Computed values

* rock-salt ZnO (Fm-3m): LDA V/N 9.4 Å³ per atom [measured: ZnO (P63mc): volume 11.90 Å³/atom (293 K, diffraction)]
* ZrTi2N3 (#164): PBE (remark: doubtful: it includes the strain energy of another functional's geometry) formation energy per atom -1.77 eV atom⁻¹
* TaTiRu2 (#123): PBEsol bulk modulus B 252 GPa
* BaSr2Al3Si3H3 (R3): PBEsol longitudinal acoustic velocity (polycrystalline average) 5.629 km s⁻¹, polycrystalline transverse sound velocity 3.478 km s⁻¹, θD^el 427.6 K
* cadmium telluride (CdTe), pressurized to 4.5 GPa: r2SCAN V/N 32.2 Å³ per atom [measured: CdTe (F-43m) at ambient pressure: volume 34.01 Å³/atom (diffraction)]
* Li3Sb (Fm-3m), -0.8% biaxial strain in the (001) plane: r2SCAN D_calc 3.421 g cm⁻³, average distance from each atom to its closest neighbor 2.822 angstrom, minimum first-shell distance around Sb 2.822 angstrom, maximum distance from Sb to its first-shell neighbors 2.822 angstrom, strain perpendicular to the (001) plane 0.951 % [measured: unstrained Li3Sb (β, Fm-3m): density 3.29 g/cm³]
* bcc metallic lead: PBE DOS near EF (about ±0.2 eV) 0.571 states/eV per atom, average electron speed at the Fermi level 13.66 10⁵ m/s
* MgTe (Fm-3m): HSE06@PBE theoretical Eg 1.09 eV [measured: MgTe (phase not stated): band gap 3.49 eV]
* HfScN2 (#123): PET-OMAD-S (machine-learned potential) polycrystalline transverse sound velocity 4.347 km s⁻¹, θD^el 638.3 K
* Li2CuPb (#216): r2SCAN bulk modulus B 50 GPa
* ZrVC (R3m): PBE theoretical Eg 0.00 eV
* hexagonal close-packed titanium, +0.8% (0001) biaxial strain: PET-MAD-S 1.6 (machine-learned potential) wavenumber of the lowest-lying optical phonon at the Brillouin zone centre (negative if imaginary) 115.5 1/cm
* zinc blende beryllium selenide: PET-OMat-S (machine-learned potential) V/N 17.4 Å³ per atom
* antifluorite sodium selenide (#225), -2% (110) biaxial strain: LDA V/N 24.1 Å³ per atom [measured: unstrained Na2Se (Fm-3m): volume 26.31 Å³/atom (diffraction)]
* ordered Mg0.5Cd0.5S (#115), +3% (001) biaxial strain: HSE06@PBE theoretical direct band gap 3.042 eV
* ZnCdSe2 (Cm): PET-OMAD-S (machine-learned potential) V/N 25.1 Å³ per atom
* cubic perovskite caesium calcium bromide (#221): PBE hole eff. mass (directional harmonic avg.) 1.456 m₀
* cubic rhenium trioxide (#221), -1% (111) biaxial strain: PBEsol average electron speed at the Fermi level 8.860 10⁵ m/s, directionally averaged bare plasma frequency 5.867 eV, Drude plasma frequency for light polarized in the basal plane 5.840 eV, ωp ∥ c 5.919 eV, orientationally averaged ρλ figure of merit 12.83 10⁻¹⁶ Ω m², resistivity–mean free path product in the basal plane 12.88 10⁻¹⁶ Ω m² [measured: ReO3 (Pm-3m): plasma energy 5.5 eV (by Drude analysis of optical data, on a bulk sample); unstrained ReO3 (Pm-3m): plasma energy 5.5 eV]
* TiW3Al2C2 (P3m1): PBEsol V/N 13.1 Å³ per atom
* rock salt strontium telluride (#225), -1.2% (110) biaxial strain: WC hole eff. mass (directional harmonic avg.) 0.325 m₀
* lanthanum oxyselenide (La2O2Se) (#164): BLYP hole eff. mass (directional harmonic avg.) 1.069 m₀
* L12 PdCu3: CHGNet 0.3.0 (machine-learned potential) (remark: without LO-TO splitting) highest optical phonon frequency at Γ 191 1/cm
* LiC (Immm), +0.8% biaxial strain in the (001) plane: PBEsol maximum distance from C to its first-shell neighbors 1.260 angstrom, strain perpendicular to the (001) plane -0.268 %
* AlB2-type niobium diboride: r2SCAN+D3(BJ) theoretical Eg 0.00 eV [measured: band gap 0 eV (AlB2 type, a metal, no gap)]